{"compound": "NiSO4", "space_group": "#31", "method": "r2SCAN+U", "volume [Å³ per atom]": 10.5, "experiment": "NiSO4 (Cmcm): volume 10.68 Å³/atom (diffraction)"}
{"compound": "Pb3Se2Br2", "space_group": "#12", "method": "r2SCAN+rVV10", "volume [Å³ per atom]": 33.0}
{"compound": "Ni3GeTe2", "space_group": "#194", "method": "r2SCAN+rVV10", "volume [Å³ per atom]": 18.1}
{"compound": "Sr2EuSbBr3", "space_group": "#123", "method": "r2SCAN+rVV10", "volume [Å³ per atom]": 36.6}
{"compound": "K2Pb2S3", "space_group": "#199", "method": "r2SCAN+rVV10", "volume [Å³ per atom]": 29.8}
{"compound": "Sc4RhZn2Ga", "space_group": "#166", "method": "r²SCAN", "volume [Å³ per atom]": 18.0}
{"compound": "ordered SrMg0.5Zn1.5Al2", "space_group": "#115", "method": "r²SCAN", "volume [Å³ per atom]": 21.6}
{"compound": "Y3Al3Sn2", "space_group": "Cmcm", "method": "r²SCAN", "volume [Å³ per atom]": 23.7}
{"compound": "Ba3Zn2Bi4", "space_group": "C2/m", "method": "r2SCAN+rVV10", "volume [Å³ per atom]": 33.8}
{"compound": "SrAg3In6", "space_group": "P21/m", "method": "r²SCAN", "volume [Å³ per atom]": 24.0}
{"compound": "La3Zr", "space_group": "I4/mmm", "method": "r²SCAN", "volume [Å³ per atom]": 32.2}
{"compound": "Rh3ZnIn3", "space_group": "#166", "method": "r²SCAN", "volume [Å³ per atom]": 17.6}
{"compound": "MgIr4Zn2Ge", "space_group": "P4/mmm", "method": "r²SCAN", "volume [Å³ per atom]": 13.8}
{"compound": "Ba4Cu2Sc2O9", "space_group": "Fmmm", "method": "r2SCAN+U", "volume [Å³ per atom]": 16.1}
{"compound": "Ba2HfSe3S", "space_group": "#71", "method": "r2SCAN+rVV10", "volume [Å³ per atom]": 29.6}
{"compound": "KOsTeO6", "space_group": "#149", "method": "r²SCAN", "volume [Å³ per atom]": 15.7}
{"compound": "TlNpWO6", "space_group": "#12", "method": "r²SCAN", "volume [Å³ per atom]": 17.5}
{"compound": "Fr4TcO5", "space_group": "#79", "method": "r²SCAN", "volume [Å³ per atom]": 24.9}
{"compound": "Cs3(B12H12)Br", "space_group": "#166", "method": "r²SCAN", "volume [Å³ per atom]": 13.4}
{"compound": "K2NaMoF6", "space_group": "#225", "method": "r2SCAN+U", "volume [Å³ per atom]": 15.3, "experiment": "volume 15.36 Å³/atom (diffraction)"}
{"compound": "MoICl3", "space_group": "#9", "method": "r2SCAN+U+rVV10", "volume [Å³ per atom]": 27.1}
{"compound": "Zn3MnCr8Se16", "space_group": "#160", "method": "r²SCAN", "volume [Å³ per atom]": 21.1}
{"compound": "C19H15N3", "space_group": "P-1", "method": "r2SCAN+rVV10", "volume [Å³ per atom]": 9.3}
{"compound": "KI2", "space_group": "#139", "method": "r2SCAN+rVV10", "volume [Å³ per atom]": 43.7}